## CaI2 (P-3m1)
HSE06+D3 results
volume: 38.1 Å³ per atom

## pyrite-type PtAs2
optB88-vdW results
elastic constant C33: 286 GPa
elastic constant C44: 66.4 GPa
elastic constant C66: 66.4 GPa

## EuO (Fm-3m)
HSE06 hybrid DFT results
spin moment of Eu: 6.78 μB
measured: ordered moment = 6.9 μB (rock salt, for Eu)

## IrS2 (Pnma)
HSEsol results
volume: 16.2 Å³ per atom
measured: volume = 16.54 Å³/atom (diffraction)

## FeSi-type OsSi (P213)
HSEsol results
lattice constant a: 4.714 Å
measured: a = 4.729 Å (cubic)

## YBCO (Ba2YCu3O7)
PET-OMat, harmonic, on a structure that the potential relaxed and DFT didn't results
remark: without LO-TO splitting
highest zone-center phonon frequency: 555 cm⁻¹

## Bi2ZnB2O7 (Pba2)
vdW-DF3-opt2 results
bulk modulus: 103 GPa

## barringerite (Fe2P)
revPBE+D3 results
formation energy: -0.61 eV per atom
measured: formation enthalpy = -160.2 kJ/mol (298 K)